SrCaSi (Pnma): theory against experiment

Volume: calculated: r2SCAN 30.29 Å³/atom; PBEsol 29.32 Å³/atom; r2SCAN+rVV10 29.94 Å³/atom; LAK 30.27 Å³/atom; LDA 28.09 Å³/atom; r2SCAN+U 30.29 Å³/atom; AFQMC on the volume (with the RPA's size correction) 30.24 Å³/atom; HSE06 30.4 Å³/atom; PET-OMAD-S (machine-learned potential) 29.19 Å³/atom; PBE 30.44 Å³/atom; optB86b-vdW 29.46 Å³/atom; PET-OMat-S (machine-learned potential) 30.4 Å³/atom; PET-MAD-S 1.6 (machine-learned potential) 30.24 Å³/atom; MACE-MPA-0 (machine-learned potential) 30.01 Å³/atom | measured: 30.63 Å³/atom (diffraction)